Calculated properties

crystal	space group	system	measured	method	remark	result
RuMnAs	P6̄2m	-	-	r2SCAN	-	reflectivity for light of wavelength 450 nm 54 %; reflectivity for light of wavelength 550 nm 49 %; reflectivity for light of wavelength 633 nm 49 %; reflectivity for light of wavelength 650 nm 49 %
TaPd5	Cmmm	-	-	r2SCAN	-	unscreened free-electron (Drude) plasma energy 3.90 eV; minimum unscreened plasma energy over polarizations 3.00 eV; lowest-energy plasmon 9.12 eV; solar absorptance at zero transmittance 40 %; daylight transmittance of a 10 nm film 13 %; hyperbolic spectral bandwidth Δ(ħω) 0.00 eV
ZnAuNb₄C₂	P6̄m2	-	-	r2SCAN	-	reflectivity for light of wavelength 450 nm 50 %; reflectivity for light of wavelength 550 nm 50 %; reflectivity for light of wavelength 633 nm 52 %; reflectivity for light of wavelength 650 nm 51 %
GaCa₂Sr	Pnma	-	-	r2SCAN	-	mean Sr Bader volume 27.9 Å³; mean Ca Bader volume 23.1 Å³; mean Ga Bader volume 69.2 Å³
C₈H₇BrO	Cc	-	-	r²SCAN+rVV10	-	energy separation between the two highest valence bands 0.00 eV
Zn₃PtIrRhY₃	P6̄	-	-	r2SCAN	-	N(EF) including spin-orbit coupling 0.56 per eV per atom; E_coh with spin-orbit coupling 4.54 eV per atom
Ti8FeCo2	C2/m	-	-	r2SCAN	-	formation energy -0.11 eV per atom
SrSbO₂Br	Cmcm	-	-	r2SCAN	-	magnitude of e²qQ/h at the Sb site 373 MHz; highest NQR transition frequency for Sb 111 MHz; electric field gradient (EFG) Vzz at oxygen nuclei 6.29 ×10²¹ V/m²; O-site field-gradient asymmetry parameter 0.72; magnitude of e²qQ/h at the O site 3.89 MHz; highest NQR transition frequency for O 1.08 MHz
ZnAuAgZr	F4̄3m	-	-	r2SCAN	-	per-atom electron population of the occupied Zr(4d) states 3.5; EF-referenced center of mass of the occupied Zr 4d partial DOS -2.39 eV; per-atom electron population of the occupied Ag(4d) states 9.8; EF-referenced center of mass of the occupied Ag 4d partial DOS -5.36 eV; per-atom electron population of the occupied Au(5d) states 9.6; EF-referenced center of mass of the occupied Au 5d partial DOS -5.18 eV
NiLa₂O₃F₂	Cccm	-	-	HSE06	-	calculated band gap 4.39 eV
PdFe₂Sc₆	Immm	-	-	r2SCAN	-	average Bader charge of Sc 1.13 e; average Bader charge of Fe -2.02 e; average Bader charge of Pd -2.74 e
cubic AlP	-	-	smallest direct gap 3.62 eV (experimental value from Madelung's handbook)	GW (G₀W₀@r²SCAN)	-	calculated direct gap Eg^dir 4.49 eV; quasiparticle renormalization factor Z at the VBM 0.77; CBM quasiparticle weight Z 0.80
MgTiZn2	P4/mmm	-	-	r2SCAN	-	normalized volume derivative of the magnetic moment, (V/M)(dM/dV) 0.61; B 82.7 GPa
Cu₃ScLa₂Ge₄	P4̄m2	-	-	r2SCAN	-	electric field gradient (EFG) Vzz at lanthanum nuclei 5.34 ×10²¹ V/m²; La-site field-gradient asymmetry parameter 0.78; magnitude of e²qQ/h at the La site 26.6 MHz; highest NQR transition frequency for La 5.34 MHz; electric field gradient (EFG) Vzz at scandium nuclei -0.70 ×10²¹ V/m²; Sc-site field-gradient asymmetry parameter 0.00
Heusler InAg₂Li	Fm3̄m	-	-	r2SCAN	-	optical absorption per unit volume of a small spherical particle in water between 400 and 700 nm 30 μm²/μm³; optical absorption per unit volume of a small spherical particle in water between 700 and 1350 nm 0.96 μm²/μm³
AgTeS₂	Pmn2₁	-	-	r²SCAN+rVV10	-	B0 33 GPa
GdNa₃I₃Br₃	R3	-	-	r²SCAN+rVV10	-	gadolinium site moment 6.98 μ_B
LaAuInGa2	Imm2	-	-	r2SCAN	-	electric field gradient (EFG) Vzz at lanthanum nuclei 7.08 ×10²¹ V/m²; La-site field-gradient asymmetry parameter 0.23; magnitude of e²qQ/h at the La site 35.3 MHz; highest NQR transition frequency for La 7.52 MHz; electric field gradient (EFG) Vzz at indium nuclei -11.1 ×10²¹ V/m²; In-site field-gradient asymmetry parameter 0.84
PuCa₃Na₂O₆	C2/m	-	-	r²SCAN+U	-	magnetization M 0.00 Bohr magnetons per atom
PdBaSb	P6₃/mmc	-	-	r²SCAN+rVV10	-	density of states at the Fermi level 0.70 per eV per atom
CuCaGe₃	I4mm	-	-	r2SCAN	-	cell volume per atom 19.0 Å^3/atom
Pu₂ZnCuO₈	Cmmm	-	-	r²SCAN+U	-	magnetization M 0.00 Bohr magnetons per atom
Cs2KAlCl6	Fm-3m	-	-	r²SCAN+rVV10	-	energy separation between the two highest valence bands 0.00 eV
C13H9N3O	Cc	-	-	r²SCAN+rVV10	-	CB effective mass me* at 3° from the a* direction 1.0 m_e; conduction-band effective mass at 3° from the c axis 13 m_e; electron effective mass along the b axis 13 m_e
C₁₈H₁₅F₄IrNO	P1̄	-	-	r²SCAN+rVV10	-	mean N Bader volume 22.7 Å³; mean H Bader volume 6.4 Å³; mean Ir Bader volume 17.4 Å³; mean C Bader volume 8.9 Å³; mean O Bader volume 17.6 Å³; mean F Bader volume 15.2 Å³
V4GaC2S	P-6m2	-	-	r2SCAN	-	modulus of elasticity in shear 128 GPa; E-modulus 314 GPa; Poisson's coefficient ν 0.23; density 5.95 g/cm³; B 194 GPa; universal anisotropy factor AU 0.23
Al₅CuY₆	Cmmm	-	-	r2SCAN	-	ε2 at 0.5 eV excluding the intraband (Drude) term 21; ε2 at 0.75 eV excluding the intraband (Drude) term 9.8; ε2 at 1 eV excluding the intraband (Drude) term 14; ε2 at 1.25 eV excluding the intraband (Drude) term 23; ε2 at 1.5 eV excluding the intraband (Drude) term 33; ε2 at 2 eV excluding the intraband (Drude) term 27
Ga₂IrSr	Cmcm	-	-	r2SCAN	-	formation energy -0.62 eV per atom
BaSrNiWO6	F-43m	-	-	r²SCAN+U	-	elastic constant C11 243 GPa; elastic constant C12 104 GPa; elastic constant C44 89.1 GPa
IrMnGe₂	Pmmn	-	-	r2SCAN	-	N(EF) including spin-orbit coupling 0.40 per eV per atom
RuMnSrGe₂	I4̄m2	99Ru Mössbauer spectrum	-	r2SCAN	-	δ(Ru) relative to metallic Ru -0.43 mm/s; Ru quadrupole interaction eQV_zz 0.00 mm/s; electric field gradient (EFG) Vzz at ruthenium nuclei 0.045 ×10²¹ V/m²; Ru-site field-gradient asymmetry parameter 0.00
Sn2VF6	C2/c	-	-	r²SCAN+U	elastically unstable	elastic constant C44 8.1 GPa; elastic constant C55 11.1 GPa; elastic constant C66 16.0 GPa; elastic constant C15 -5.7 GPa; elastic constant C25 -2.5 GPa; elastic constant C35 9.9 GPa